{"formula": "YScAl4N6", "sg": "Cm", "case": "O substituting for N (site 2 of 4), 1 in 18", "xc": "DFT (PBEsol)", "remark": "doubtful", "total magnetic moment per cell [μ_B]": 0.330, "largest local magnetic moment (spin contribution) [μ_B]": 0.063}
{"formula": "cubic Cl6K2W", "sg": "Fm-3m, #225", "case": "(111) slab, 11.5 Å thin film", "xc": "DFT (PBE)", "work function [eV]": 4.17}
{"formula": "trigonal CN2Ti3", "sg": "P-3m1, #164", "case": "point defect Hf_Ti (next to 3 C and 3 N), 16.7% Hf doping", "xc": "DFT (PBE)", "density of states N(E) averaged over approximately EF ± 0.4 eV [states/eV per atom]": 0.366}
{"formula": "rhombohedral Cd2S3Te2Zn3", "sg": "R3m, #160", "xc": "Stillinger-Weber (force field)", "remark": "without LO-TO splitting", "highest-frequency Γ mode without LO–TO splitting [cm^-1]": 439}
{"formula": "Sr2TlAsI2", "sg": "P-6m2", "case": "neutral As vacancy, under +0.75% of biaxial strain in the (0001) plane (on the ordered crystal's own axes), 24-atom cell, from the pure elements", "xc": "DFT (PBEsol)", "remark": "doubtful: it includes the strain energy of another functional's geometry", "defect formation enthalpy ΔHf [eV]": 1.89}
{"formula": "orthorhombic AsLaTe", "sg": "Pnma, #62", "case": "(010) slab, 8.3 Å thin film", "xc": "DFT (r2SCAN)", "surface energy per unit area [J/m2]": 0.79}
{"formula": "monoclinic BiBrCdS2", "sg": "C2/m, #12", "xc": "DFT (PBE)", "lattice parameter a [Å]": 13.25, "lattice parameter b [Å]": 4.064, "lattice constant c [Å]": 9.700, "measured": "a = 12.977 Å (293.15 K, X-ray diffraction, on the paper's own axes)"}
{"formula": "trigonal Hg3Zn3Se3Te2S", "sg": "P31m", "case": "B replacing Zn, 1/9 substitution", "xc": "DFT (PBE)", "remark": "doubtful", "substitution energy [eV]": 2.93}
{"formula": "fcc Cu", "case": "(110) slab, 3.8 Å thin film", "xc": "EAM (force field)", "surface energy per unit area [J/m2]": 1.44, "measured": "Cu (Fm-3m): mean surface energy 1.67 J/m²"}
{"formula": "rock-salt PbTe", "sg": "Fm-3m", "xc": "GFN1-xTB (tight binding)", "bulk elastic modulus [GPa]": 98, "measured": "bulk modulus 39.8 GPa"}
{"formula": "orthorhombic Fe4O12SeTe", "sg": "Cmmm, #65", "xc": "SevenNet-0 (machine-learned potential)", "shear sound speed (polycrystalline) [km/s]": 3.978, "elastic-constant Debye temperature TD [K]": 597.3}
{"formula": "beta-Ga2O3", "sg": "C2/m, #12", "case": "(100) slab, 11.9 Å thin film", "xc": "SevenNet-l3i5 (machine-learned potential)", "surface energy per unit area [J/m2]": 0.44}
{"formula": "orthorhombic Co2NiSi5Ti", "sg": "Imm2, #44", "xc": "DFT (PBEsol)", "lattice parameter a [Å]": 3.784, "lattice parameter b [Å]": 11.51, "lattice constant c [Å]": 5.450}
{"formula": "HfZrO4", "sg": "P21", "case": "(001) surface, 10.4 Å film", "xc": "HSE06@PBE", "electron affinity (EA) [eV]": 1.30}
{"formula": "trigonal GeSSe", "sg": "P3m1, #156", "xc": "HSEsol", "calculated energy gap between occupied and unoccupied states [eV]": 0.110}
{"formula": "O2V(R)", "case": "(100) slab, 11.4 Å thin film", "xc": "MACE-MPA-0 (machine-learned potential)", "surface energy per unit area [J/m2]": 0.77}
{"formula": "Ho3ScN4", "sg": "Pm-3m", "case": "neutral N vacancy (next to 6 Ho), 32-atom cell, from the pure elements", "xc": "DFT (r2SCAN)", "remark": "not the ground state; doubtful: it includes the strain energy of another functional's geometry", "defect formation enthalpy ΔHf [eV]": 9.00}
{"formula": "hexagonal GePdTi", "sg": "P-62m, #189", "case": "point defect Sn_Ge (next to 6 Pd and 3 Ti), sublattice concentration 1/9", "xc": "DFT (PBEsol)", "density of states N(E) averaged over approximately EF ± 0.4 eV [states/eV per atom]": 0.648}
{"formula": "rock salt CTi", "sg": "Fm-3m, #225", "case": "(001) slab, 13.0 Å thin film", "xc": "MEAM (force field)", "surface energy per unit area [J/m2]": 2.97, "measured": "CTi (Fm-3m): mean surface energy 1.19 J/m² (face)"}
{"formula": "Fe2Ni", "sg": "I4/mmm", "case": "neutral Ni vacancy, under -0.5% of biaxial strain in the (001) plane, 27-atom cell", "xc": "DFT (LDA)", "mean radial shift ⟨Δr⟩ of the defect's first neighbours (negative if inward) [Å]": -0.029, "largest host-atom relaxation distance [Å]": 0.032}
{"formula": "Li6O2ClBr", "sg": "P4/mmm", "case": "Mg substituting for Li (site 2 of 3), 1 in 18", "xc": "DFT (PBEsol)", "substitution energy [eV]": 2.40}
{"formula": "AuCuSn2", "case": "(010) film, about 11 Å thick ({0001} on the underlying hexagonal axes), with Si for the outermost Sn", "xc": "DFT (PBE)", "calculated electronic band gap [eV]": 0.00}
{"formula": "hexagonal Ag2Th", "sg": "P6/mmm, #191", "case": "(11-20) slab, 7.2 Å thin film", "xc": "PET-MAD-S 1.6 (machine-learned potential)", "surface energy per unit area [J/m2]": 1.31}
{"formula": "hexagonal GdSiZn", "sg": "P-6m2, #187", "case": "(11-20) slab, 8.2 Å thin film", "xc": "DFT (PBEsol)", "mean nearest-neighbour distance [Å]": 2.581, "vertical distance between the film's topmost and bottommost nuclei [Å]": 6.347, "minimum interatomic distance [Å]": 2.352}